We ran LDA on the (11-20) surface of IrCu in P-6m2 (6.6 Å film) and found that its density of states N(E) averaged over approximately E_F ± 0.2 eV is 1.256 states/eV per atom. We ran PBE on an Au_Cu center in AlCu in P6_3/mmc (1 in every 18 substituted) (remark: doubtful: it includes the strain energy of another functional's geometry) and found that its substitutional energy is -0.2 eV. When Cl substituting for C (next to 3 Nb and 3 V) in Nb3VC2N2 in P3m1 (25% Cl) is calculated with PBEsol, the a is 2.950 Å, the lattice parameter c is 11.75 Å, the doped-site bond distance d_avg, averaged over the 6 nearest neighbours is 2.622 Å and the ΔV/V (per-atom volumes) is 6.224 %. When a S_i^0 center in defect chalcopyrite ZnGa2S4 in I-4 (35-atom supercell) is calculated with r2SCAN, the maximum displacement of a host atom from its unrelaxed position is 1.156 Å. In the lab, HfSiO4 (I41/amd) shows a volume of 10.73 Å³/atom (diffraction). When HfSiO4 in I-4m2 is calculated with PBE, the volume is 12 A^3/atom. We ran PET-OMAD-S (machine-learned potential) on Ca2GaSb in Amm2 and found that its formation energy is -0.7 eV atom⁻¹. When a slab model of the (11-20) surface of BAlN2 (around 9 Å in thickness, indices relative to the ordered structure's axes, outermost Al exchanged for Sb) is calculated with optB88-vdW, the ionisation energy is 5.0 eV. We ran PBE on a V_Zn^0 center in ZnSnN2 in R3m (28-atom simulation cell, with respect to the elemental phases) and found that its ΔE_f is 4.2 eV. Experiment gives GeO2 (P42/mnm) a = 4.395, c = 2.852 Å (argutite (tetragonal)) and a density of 6.239 g/cm³ (tetragonal, 298 K). When rutile GeO2 in P42/mnm is calculated with PBEsol, the a is 4.428 Å, the lattice parameter c is 2.884 Å, the D_calc is 6.145 g/cm3, the mean distance to the closest neighbouring atom is 1.884 Å and the shortest interatomic distance is 1.884 Å. Experimentally, Cu (fcc, Fm-3m) has a vacancy formation energy of 1.28 eV. When a V_Cu^0 center in hcp Cu (referenced to the elemental phases, 36 atoms per supercell, biaxial ε_∥ = +2% in (0001)) is calculated with GFN1-xTB (tight binding) (remark: doubtful: it relaxed to a cell whose proportions differ from the given one's by over 8%), the ΔE_f is 0.1 eV. We ran PBEsol on Fe2Ni in Cmme and found that its a is 2.860 Å, its lattice constant b is 3.888 Å, its lattice parameter c is 11.70 Å, its D_calc is 8.700 g/cm3, its mean distance to the closest neighbouring atom is 2.400 Å and its shortest interatomic distance is 2.394 Å. Experimentally, bulk CdZnSe2 (alloy, F-43m) has a band gap of 2.1 eV (experimental value quoted from Adachi's 2009 compilation). When the (11-20) surface of CdZnSe2 in P3m1 (6.2 Å film) is calculated with GLLB-SC, the theoretical lowest direct band-gap energy E_dir is 3.499 eV.